crystal; symmetry; system; observed; theory; remark; result
Br₂HSc; P6₃/mmc, No. 194; -; -; r²SCAN+rVV10; -; "lattice contribution to the thermal conductivity along a at 300 K (Boltzmann transport, r2SCAN functional) 15.48 W/(m·K); lattice thermal conductivity along the b axis at 300 K (BTE, r2SCAN) 15.48 W/(m·K); κ_L,c(300 K) from DFT (r2SCAN) + phonon BTE 1.15 W/(m·K); Λ_50 at 300 K (phonon BTE, r2SCAN) 42.4 nm; direction-averaged phonon thermal conductivity of the isotopically pure crystal at 300 K from the Boltzmann transport equation with r2SCAN 10.82 W/(m·K); relative weight of four-phonon processes in the scattering of heat-conducting phonons at 300 K (r2SCAN Boltzmann transport) 5.0 %"
thorium oxide sulfide (ThOS); P4/nmm, No. 129; -; density = 8.78 g/cm³ (PbFCl type, X-ray density); r²SCAN; -; "density 8.68 g/cm³; E_hull (compound itself excluded from the hull) -103 meV per atom; cohesion energy 7.25 eV atom⁻¹"
GeS₃Y₄; I4/mmm, No. 139; -; -; r²SCAN; -; "density 4.88 g/cm³; E_hull (compound itself excluded from the hull) -8 meV per atom; cohesion energy 5.69 eV atom⁻¹; D(E_F) 0.31 per eV per atom"
Ag₂Se₂Te; C2/m, No. 12; -; -; r²SCAN+rVV10; -; "modulus of rigidity 10 GPa; E 30 GPa"
Cu₄FeGe₂S₇; C2, No. 5; -; -; r²SCAN; -; ΔE_f -0.45 eV atom⁻¹
GeK₂Se₃; P1̄, No. 2; -; -; AMSET without the carriers' screening of phonons (r²SCAN's bands fitted to HSE06's, with spin-orbit coupling); -; "electron mobility at 900 K (AMSET) 1 cm²/Vs; (S²σ)_max (n-type, T = 900 K, AMSET) 1.2 μW/(cm K²); Seebeck coefficient calculated with AMSET at 900 K and an electron concentration of 10¹⁹ cm⁻³ -483 μV K⁻¹; peak dimensionless figure of merit for electron carriers at 900 K with an assumed phonon thermal conductivity κ_ph 0.10; μ_e (AMSET, 900 K, second-best axis) 1 cm²/Vs; intrinsic electron–polar-phonon scattering rate at 900 K 1109.6 per ps"
cubic trivanadium silicide(1 1 1) surface; -; -; V3Si (A15 (beta-tungsten structure), Pm-3n): work function = 4.4 eV ((001) face, previous measurement quoted); GGA-PBEsol; -; E_vac − E_F 4.05 eV
MnO₈Ra₄Ti; Cmmm, No. 65; element: Ra; -; harmonic phonons (r²SCAN+U, with PBEsol+U's Born charges); -; "r2SCAN+U frequency of the lowest zone-center optical mode (imaginary reported as negative) -128 cm⁻¹; max. phonon frequency at q = 0 (r2SCAN+U, without NAC) 648 cm⁻¹; r2SCAN+U frequency of the lowest cell-doubling zone-boundary phonon (imaginary modes listed as negative) -129 cm⁻¹; largest imaginary phonon frequency (r2SCAN+U, reported as negative, 0 if none) -129 cm⁻¹; phonon ω_max (r2SCAN+U) 649 cm⁻¹"
HfMoSb₄(1 0 1̄) surface; Cm, No. 8; -; -; r²SCAN; -; E_surf 0.75 J m⁻²
ilmenite-type zinc metagermanate; R3̄, No. 148; -; -; HSE; -; "calculated smallest direct band-gap energy E_g,dir 4.61 eV; calculated band gap with SOC 4.42 eV"
Bi₂GeTe₄; R3̄m, No. 166; -; -; r²SCAN+rVV10 with the gap of HSE06, with independent particles; -; "film extinction coefficient at 193 nm 1.10; index of refraction of the film at 193 nm 1.17"
ordered Ga₀.₇₅Al₀.₂₅N; Pm, No. 6; -; -; HSE06, with r²SCAN's spin-orbit correction; -; calculated photodiode band gap 3.72 eV
CIrV₂; P6₃/mmc, No. 194; -; -; the Boltzmann equation for a metal (on r²SCAN's electron-phonon coupling, with PBEsol's spin-orbit correction); -; "electron mean free path λ at 300 K (r2SCAN, with any SOC correction) 5.0 nm; resistivity due to electron-phonon scattering at 300 K 22.22 uOhm cm; electrical resistivity of a square nanowire 8 nm wide at 300 K (r2SCAN, with any SOC correction) 27.5 uOhm cm; electron transport relaxation time τ_tr at 300 K (Drude model, r2SCAN, incl. any SOC correction) 10.9 fs; resistivity along the most resistive direction divided by that along the least resistive (r²SCAN, any spin-orbit correction included) 1.58; minimum over directions of the phonon-limited resistivity ρ at 300 K (r2SCAN, with SOC correction if any) 19.51 uOhm cm"
AsCu₃SSe₃; Cm, No. 8; -; -; HSE; -; net magnetization 0.00 μB per atom
Ho6NpO12; R-3; -; -; r²SCAN; -; "density 9.04 g/cm³; E_hull (compound itself excluded from the hull) -64 meV per atom"
Sb8Te9; R-3m; -; -; Boltzmann equation in r²SCAN+D4; without scattering by electrons; direction-averaged lattice contribution to the thermal conductivity at 300 K from Boltzmann transport theory at the r2SCAN level 1.36 W/(m·K)